Calculated properties

Cd4SSe2Te (Pm) | GGA-PBE | shortest distance from Te to its first shell of neighbours: 2.802 Å | longest distance from Te to its first shell of neighbours: 2.845 Å
In2GaSb2As (P3m1) | optB86b-vdW | volume: 31.5 Å³/atom
NbTaK2O6 (Amm2), -1.5% equibiaxial strain in (001) | PET-MAD-S 1.6 (machine-learned potential) | energy relative to the unstrained cell: 5.995 meV/atom | mean in-plane stress, positive in tension: -4.976 GPa
GaAl3As4 (Amm2), -3% uniaxial strain along [100] | r2SCAN+D3(BJ)-ATM | lowest optical phonon at the zone centre (negative if imaginary): 66.85 cm⁻¹ | mean electronic relative permittivity: 8.851 | long-wavelength refractive index (mean over directions): 2.975 [measured: Al0.75Ga0.25As (alloy, F-43m): refractive index = 3.027 (film, at 1550 nm, m-line grating coupling)]
BN (boron nitride) (Fmm2), (010) biaxial strain, ε_∥ = +4.5%, ε_⊥ = 0 | GFN1-xTB (tight binding) | energy relative to the unstrained cell: 110.4 meV/atom | mean in-plane stress, positive in tension: 37.92 GPa
CuHFCl (R3m), -1% biaxial strain in the (0001) plane | PBE+D3(BJ) | volume: 17.1 Å³/atom
LiH (lithium hydride) (Fm-3m), under uniaxial strain of +1.5% in the [110] direction | r²SCAN | lowest optical phonon at the zone centre (negative if imaginary): 571.8 cm⁻¹
Be2Ta (Fd-3m) | r2SCAN+SOC | density of states within about 0.2 eV of the Fermi level: 0.530 states/eV per atom
HfTi4N5 (R-3m), +2% biaxial strain in the (0001) plane | GGA-PBEsol | volume: 10.0 Å³/atom
ZnN2H4Te (P2_1) | GGA-PBEsol | lowest optical phonon at the zone centre (negative if imaginary): 40.96 cm⁻¹
Zn3Cd3S4Se2 (P3m1), -3% equibiaxial strain in (0001) | GGA-PBE | electron effective mass: 0.11 m_e
InAlGa2S6 (Cm), -1.5% uniaxial strain along [010] | PET-OMat-S (machine-learned potential) | energy relative to the unstrained cell: 1.574 meV/atom | uniaxial stress, positive in tension: -1.603 GPa
Ni2CoSr2F10 (C2/m) | PBE+U | lattice constant a: 18.27 Å | lattice constant b: 5.938 Å | lattice constant c: 7.658 Å | β of the conventional cell: 110.3 °
NbAs (niobium arsenide) (I4_1md) | GGA-PBEsol | bulk modulus: 178 GPa [measured: bulk modulus = 180 GPa (tetragonal, high-pressure XRD)]
Bi2SbAsSe3Te3, ultrathin sheet, in-plane ε_xx = ε_yy = -2% | PET-OMat-S (machine-learned potential) | energy relative to the unstrained cell: 5.376 meV/atom | mean in-plane stress, positive in tension: -1.439 N/m
γ-copper(I) iodide | r²SCAN | calculated band gap: 1.68 eV [measured: band gap = 2.95 eV (sphalerite, 298 K, direct)]
zircon-type lutetium phosphate | PET-OMAD-S (machine-learned potential) | volume: 11.7 Å³/atom [measured: volume = 11.40 Å³/atom (diffraction)]
C15 Co2Ti (Fd-3m) | EAM (force field) (remark: without LO-TO splitting) | highest zone-center phonon: 414 cm-1
AlGaIn2Sb4 (P1) | GGA-PBE | density: 5.084 g/cm³ | mean distance to the nearest neighbour: 2.740 Å | lattice constant a: 7.874 Å | lattice constant b: 7.876 Å | lattice constant c: 10.16 Å
ScFeCl6, sheet, -1% biaxial strain in its plane | HSE | electron affinity: 5.60 eV
Zn3MgO4 (Amm2), under uniaxial strain of +2% in the [100] direction | GGA-PBE | hole mass (harmonic mean over directions): 0.755 m_e
MgGeN2 (magnesium germanium nitride) (P3m1) | GGA-PBE | shear modulus (Hill average): 70.35 GPa | Young's modulus (Hill average): 178.2 GPa | elastic constant C11: 236.0 GPa | elastic constant C12: 88.32 GPa | elastic constant C13: 59.10 GPa | elastic constant C33: 262.0 GPa
Sn3TiO8 (I-42m) | GGA-PBEsol (remark: doubtful) | static dielectric constant: 122.5
SnWS2Te2 (Imm2) | SevenNet-l3i5 (machine-learned potential) (remark: doubtful: it relaxed to a cell whose proportions differ from the given one's by over 8%) | lowest optical phonon at the zone centre (negative if imaginary): 32.86 cm⁻¹